Simulation summary

compound; symmetry; experiment; theory; volume per atom [Å^3/atom]
triclinic indium aluminum iodide (In₂AlI₇); P1; -; r2SCAN+rVV10; 43.1
KSb5O12; R3m; -; r2SCAN; 15.3
tetragonal ordered Ta₂.₅Nb₀.₅Mn₃C; I4₁md; -; r2SCAN; 14.0
tetragonal vanadium manganese arsenide (VMnAs); P4/nmm; volume 14.97 Å³/atom (diffraction); r2SCAN; 14.9